[DFT (PBEsol)] K₃SeO₄F (I4/mcm, tetragonal): V/N = 16.7 Å3/atom
[r2SCAN meta-GGA] MgZn₄SSe₄ (R3m, rhombohedral), ε_biax = -1.5% in the (101̄0) plane: V/N = 22.3 Å3/atom
[DFT (PBEsol)] Zr₄MnPd₃ (P4/mmm, tetragonal): V/N = 17.3 Å3/atom
[rMS-RPBEl] CuAu-type copper indium sulfide, ε_biax = +1.6% in the (001) plane: V/N = 21.9 Å3/atom [expt.: unstrained CuInS2 (I-42d): volume 21.04 Å³/atom (diffraction)]
[DFT-LDA] RuCu₃Ga₅ (I4̄m2, tetragonal): V/N = 15.0 Å3/atom
[HSE06 hybrid DFT] Pb3SnSeSTe2 (Cm): V/N = 30.9 Å3/atom
[r2SCAN+SOC] Ti₂ZrTaW₄Si₄ (Amm2, orthorhombic): V/N = 15.2 Å3/atom
[r2SCAN+rVV10] Ni₁₂AlP₃ (P4/mmm, tetragonal): V/N = 10.4 Å3/atom
[EAM (force field)] CoNi₂ (C2/m, monoclinic): V/N = 11.0 Å3/atom
[HSE06 hybrid DFT] Co₃Pb (Cmcm, orthorhombic) (remark: doubtful): V/N = 15.5 Å3/atom
[PET-OMat-S (machine-learned potential)] ZrSeTe (I212121): V/N = 38.2 Å3/atom
[PET-OMAD-S (machine-learned potential)] PbZn₇O₈ (P3m1, trigonal), ε_biax = +1.5% in the (0001) plane: V/N = 12.9 Å3/atom
[r2SCAN meta-GGA] CsSnI₂Br perovskite (P4/mmm, tetragonal): V/N = 45.5 Å3/atom
[rev-vdW-DF2] La₂Bi₂O₄I₃Br (I4mm, tetragonal): V/N = 24.8 Å3/atom
[r2SCAN meta-GGA] Ga₄AlP₂As₃ (Imm2, orthorhombic): V/N = 21.8 Å3/atom
[DFT (PBEsol)] Ta₅Mo (Cmmm, orthorhombic), under 12 GPa: V/N = 16.3 Å3/atom
[optB88-vdW] Cd₃ZnS₂Te₂ (R3m, rhombohedral), ε_biax = -0.5% in the (0001) plane: V/N = 29.4 Å3/atom
[r2SCAN-L] ScPd6Si2 (P-62m): V/N = 15.2 Å3/atom
[DFT (PBEsol)] ruthenium monosilicide (RuSi) (P4/nmm, tetragonal): V/N = 13.1 Å3/atom
[DFT-LDA] cubic sodium tantalate: V/N = 12.0 Å3/atom [expt.: volume 12.15 Å³/atom (diffraction)]
[HSE06 hybrid DFT] Ta2TiSiC4 (P3m1), -1% biaxial strain in the (10-10) plane: V/N = 12.7 Å3/atom
[DFT (PBEsol)] MnFe6Ni7 (P4/mmm): V/N = 10.7 Å3/atom
[HSE06 hybrid DFT] K₂SrZn₂Se₃S (P1, triclinic): V/N = 28.6 Å3/atom
[HSE06 hybrid DFT] RbTe (P6̄2m, hexagonal), under 1 GPa: V/N = 45.1 Å3/atom
[rVV10] C₆H₅FN₂ (P1̄, triclinic): V/N = 10.0 Å3/atom
[MACE-MPA-0 (machine-learned potential)] alpha-beryllium oxide: V/N = 7.1 Å3/atom [expt.: volume 6.90 Å³/atom (diffraction)]
[DFT (PBEsol)] SrMnNiGe₂ (F222, orthorhombic), F222 atomic arrangement (remark: doubtful): V/N = 17.7 Å3/atom
[PET-OMat-S (machine-learned potential)] FeCuSi (P6₃/mmc, hexagonal) (remark: not the ground state): V/N = 11.5 Å3/atom
[HSE06+D3(BJ)] C14H14N4O6 (P-1): V/N = 9.0 Å3/atom [expt.: volume 8.87 Å³/atom (100 K, diffraction)]
[GFN1-xTB (tight binding)] Ga₃AlPAs₃ (P3m1, trigonal), ε_biax = +1% in the (101̄0) plane: V/N = 23.3 Å3/atom
[DFT (PBEsol)] γ′-Ni3Al (Pm-3m), +2% biaxial strain in the (001) plane: V/N = 11.0 Å3/atom
[r2SCAN meta-GGA] Cr₄Ru (I4/m, tetragonal): V/N = 11.8 Å3/atom